Simulation summary

formula, space group, case, method, remark, result, measured
C2HgN2, I-42d, -, HSE06+D3, -, mean atomic volume 20.9 A^3/atom, volume 20.90 Å³/atom (diffraction)
lithium scandium tin oxide (LiScSn2O6), R3, -, TASK, -, m_e* 0.48 m_0, -
I3OP, Pmn2_1, uniaxially strained by +1.5% along [001], HSE06+D3, doubtful: the differences between the cells may be largely numerical noise or rounding, theoretical E_g (direct) 3.263 eV, -
TaNb2Se6H3, Cc, -, B1WC, doubtful: it includes the strain energy of another functional's geometry, relative energy taking the Cm atomic ordering with 67% unlike-species pairs as zero -0.061 meV per atom, -
zinc molybdenum nitride (ZnMoN2), P6_3mc, -, LDA, -, density of states within about 0.2 eV of the Fermi energy 0.029 states/eV per atom, -
Mo2NiCo, P4/mmm, on the lattice of Mo2RhCo, MACE-MPA-0 (machine-learned potential), -, Voigt–Reuss–Hill shear modulus 78.94 GPa; polycrystalline Young's modulus (Hill) 205.1 GPa; single-crystal elastic constant C11 253.0 GPa; single-crystal elastic constant C12 158.0 GPa; single-crystal elastic constant C13 116.1 GPa; single-crystal elastic constant C33 247.3 GPa, -
double perovskite Ba2MoO6Zn, -, -, r2SCAN, -, theoretical E_g (direct) 2.699 eV, -
CsLiZrF6, P312, -, SG4, -, theoretical band-gap energy 7.06 eV, -
F2GaH4Lu, I4/mmm, -, HSE06, -, m_e* 0.36 m_0, -
Sc-Ti-In compound Sc2TiIn, P4/mmm, -, HSE06, -, minimum optical phonon frequency ω_min at the Γ point (imaginary modes negative) 127.4 cm^-1, -
niobium mercury iodide (NbHgI4), C2/m, -, BEEF-vdW, -, density of states within about 0.2 eV of the Fermi energy 0.509 states/eV per atom, -
C16H12N8Se2, P-1, at a pressure of 4.5 GPa, HSE06+D3, -, theoretical band-gap energy 2.67 eV, -